crystal, space group, case, experimental value, theory, remark, result
intermetallic NbMo, Cmmm, -, -, DFT-PBEsol, -, energy of formation -0.1 eV per atom
BiSbTe3, -, sheet, -, DFT-PBE, -, lowest optical phonon at the zone centre (negative if imaginary) 37.78 cm⁻¹
CsCl-type CoSi, Pm-3m, -, "CoSi (FeSi type, P213): formation enthalpy -24 kcal/mol, or -0.52 eV/atom", SevenNet-l3i5 (machine-learned potential), -, energy of formation -0.4 eV per atom
cobalt zirconium silicide Co2ZrSi2, I4/mmm, -, -, DFT-PBEsol, -, energy of formation -0.9 eV per atom
marcasite-type ruthenium diphosphide, Pnnm, pressurized to 12 GPa, RuP2 (Pnnm) at ambient pressure: volume 14.42 Å³/atom (diffraction), DFT-PBEsol, -, volume 14 Å³ per atom
HfCrN2, P-3m1, -, -, DFT-PBEsol, -, energy of formation -1.0 eV per atom
Ta3VC4, Pm-3m, -, -, DFT-PBEsol, -, energy of formation -0.6 eV per atom
cubic K2SnBr6, Fm-3m, at 2 GPa, -, MACE-MPA-0 (machine-learned potential), -, volume 31 Å³ per atom
ordered Sn0.5Si0.5O2, Pc, -, -, HSE06@PBE, -, calculated smallest direct gap 5.147 eV
ordered TiTa0.5Nb0.5N2, Pmm2, -, -, DFT-PBEsol, -, energy of formation -1.6 eV per atom
magnesium iron zinc oxide MgFeZn8O10, P1, -, -, PBE+U, -, lattice constant a 3.292 Å; lattice constant b 3.302 Å; lattice constant c 26.48 Å
indium gallium aluminum arsenide InGa4AlAs6, P3m1, -0.5% [0001] uniaxial strain, -, PET-OMat-S (machine-learned potential), -, volume 25 Å³ per atom
zinc-blende indium phosphide, -, -, "band gap 1.35 eV (sphalerite, at Γ)", rSCAN, -, calculated smallest direct gap 1.013 eV
TaNb3C4, Pm-3m, -, -, SevenNet-0 (machine-learned potential), -, longitudinal speed of sound in a polycrystal 7.232 km/s; transverse speed of sound in a polycrystal 3.830 km/s; elastic Debye temperature 566.6 K
NbW3Se8, P-6m2, -, -, GFN1-xTB (tight binding), -, density of states within about 0.4 eV of the Fermi level 0.291 states/eV per atom; shear modulus (Hill average) 29.51 GPa; Young's modulus (Hill average) 74.99 GPa; elastic constant C11 154.3 GPa; elastic constant C12 28.43 GPa; elastic constant C13 13.91 GPa
calcium titanium niobium oxide Ca2TiNbO6, P4/mmm, -, -, MACE-MPA-0 (machine-learned potential), without LO-TO splitting, top optical phonon 611 cm⁻¹